First-principles data

compound	symmetry	system	method	result	measured
Mg6SnSiNF	F-43m	-	r²SCAN	ΔHf -0.75 eV/atom	-
Mg2Ni2Si3	C2/m	+2% uniaxial strain along [100]	HSE06	calculated VBM–CBM gap 0.00 eV	-
Hg4Se3Te	R3m	-	r²SCAN	ΔHf -0.22 eV/atom	-
tetragonal ZnV2O4	-	+2% (100) biaxial strain	PBEsol	lattice parameter c 8.562 angstrom; calculated density 5.238 g/cm3; mean NN distance 1.969 angstrom; shortest V–neighbor distance in the first coordination shell 1.999 angstrom; distance from vanadium to the furthest atom in its first coordination sphere 2.040 angstrom; lattice strain perpendicular to the (100) planes -1.834 %	unstrained ZnV2O4 (I41/amd): a = 5.953, c = 8.374 Å (1.8 K, neutron powder diffraction); unstrained ZnV2O4 (spinel, Fd-3m): density = 5.16 g/cm³ (X-ray density)